DFT results

hybrid DFT (HSE06) gives 15R-ZnS in R3m, no. 160 (+3% (0001) biaxial strain) (remark: doubtful: a label or description may not fit the structure that was computed) a calculated band gap of 3.16 eV. When unstrained ZnS (phase not stated) is measured, the band gap is 3.68 eV (bulk, approximate value).

hybrid DFT (HSE06) predicts that Cd3ZnSe4 in P-43m (at 10 GPa) has a calculated band gap of 2.07 eV.

vdW-DF3-opt2 gives K₂Cd₂F₄BrCl in I4mm, no. 107 a calculated band gap of 2.90 eV.

revM11 gives AsSeCl in P3m1, no. 156 a calculated band gap of 5.91 eV.

vdW-DF3-opt1 predicts that α-N in Pa-3 has a calculated band gap of 7.04 eV. When N2 (Pa-3) is measured, the optical gap is 8.5 eV (film, 6 K, VUV absorption).

rVV10 gives SbSeCl in C2/m, no. 12 a calculated band gap of 0.55 eV.

HSE12s predicts that Sr₂STe in R3m, no. 160 has a calculated band gap of 2.38 eV.

r2SCAN+D3(BJ) predicts that fcc Cu (+1% (110) biaxial strain) has a calculated band gap of 0.00 eV. As measured, unstrained Cu (Fm-3m) has a band gap of 0 eV (a metal, no gap).

MS1 predicts that LiFeF₄ (lithium iron fluoride) in Cmmm, no. 65 (+1.6% strain applied along the [100] axis) has a calculated band gap of 2.03 eV.

DFT (r2SCAN) predicts that the Mg-Zr compound Mg₃Zr₂ in R3̄m, no. 166 has a calculated band gap of 0.00 eV.

DFT (r2SCAN) predicts that Y2ZrP3 in I4/mmm (-0.5% biaxial strain in the (001) plane) has a calculated band gap of 0.00 eV.

hybrid DFT (HSE06) predicts that Hg₈S₆TeSe in Pm, no. 6 has a calculated band gap of 0.25 eV.